compound  space group  system  theory  remark  result  measured
In4PAs3  I-42m  -  LDA  -  ΔE relative to the P-4m2 configuration -0.958 meV/atom  -
Sc2InGaSe6 (scandium indium gallium selenide)  No. 146  -  GGA-PBEsol  -  volume per atom 23.7 A^3/atom  -
SbNbC2  -  nanosheet, +1.2% in-plane uniaxial strain perpendicular to the shortest lattice vector  LDA  -  electron band mass 0.27 m0  -
rock-salt CsCl  Fm-3m  -1% uniaxial strain along [110]  GGA-PBEsol  -  volume per atom 40.8 A^3/atom  unstrained CsCl (Fm-3m): volume 43.24 Å³/atom (diffraction)
V4W4SnSi3 (vanadium tungsten tin silicide)  No. 215  using the V4Co4SnSi3 cell parameters  GGA-PBE  -  near-Fermi-level density of states (DOS, window half-width ≈ 0.4 eV) 0.869 states/eV per atom; near-EF spin polarization 0.90 %; maximum atom-resolved spin moment 1.036 μ_B  -
Ge2SbAlS5  -  nanosheet, +0.8% equibiaxial in-plane strain  GGA-PBE  -  calculated direct gap Eg,dir 0.892 eV  -
TiV2NbO8 (titanium vanadium niobium oxide)  No. 12  -  GGA-PBE  -  near-Fermi-level density of states (DOS, window half-width ≈ 0.4 eV) 0.480 states/eV per atom; near-EF spin polarization 92.14 %; maximum atom-resolved spin moment 1.347 μ_B  -
GeSb2STe3  -  nanosheet, uniaxially strained by +0.8% along a shortest lattice vector  r²SCAN  doubtful  IP 4.51 eV  -